compound; symmetry; functional; length of lattice vector a [Å]; b lattice parameter [Å]; c-axis lattice parameter [Å]; density [g cm⁻³]; average nearest-neighbour interatomic distance [Å]; experiment
orthorhombic NaO3; Imm2, #44; r²SCAN; 3.067; 5.431; 5.916; 2.392; 1.599; a = 3.507, b = 5.27, c = 5.77 Å (diffraction, on the paper's own axes)